Calculated properties

compound	space group	system	theory	result	lab value
iron cobalt nickel boride (Fe2CoNiB4)	Pm	superlattice with a 1 + 1 repeat	SevenNet-0 (machine-learned potential)	volume 8 Å³ per atom	-
zirconium tin hafnium oxide (ZrSnHf2O8)	Cmmm	superlattice with a 1 + 1 repeat	mBJ	electron effective mass 0.86 electron masses	-
CoPdNi2 intermetallic	P2/m	-	PW91	density of states within about 0.4 eV of the Fermi level 1.319 states/eV per atom; spin polarisation near the Fermi level -69.70 %; largest spin moment on one atom 1.811 μB	-
ordered Ba0.5Sr0.5Cl2	P4/mmm	superlattice with a 1 + 1 repeat	DFT (LDA)	volume 28 Å³ per atom	-
ordered Cd0.5Zn0.5Te0.25Se0.5S0.25	R3m	superlattice with a 2 + 2 repeat	DFT-PBEsol	formation energy -0.5 eV per atom	-
NbMo3 intermetallic	R-3m	-	DFT-PBEsol	volume 16 Å³ per atom	-
ordered ZrS0.5Se1.5	P3m1	-	PBE+D3(BJ)	formation energy -1.4 eV per atom	-
cubic barium titanium oxide	Pm-3m	-	SevenNet-l3i5 (machine-learned potential)	volume 13 Å³ per atom	volume 12.86 Å³/atom (diffraction)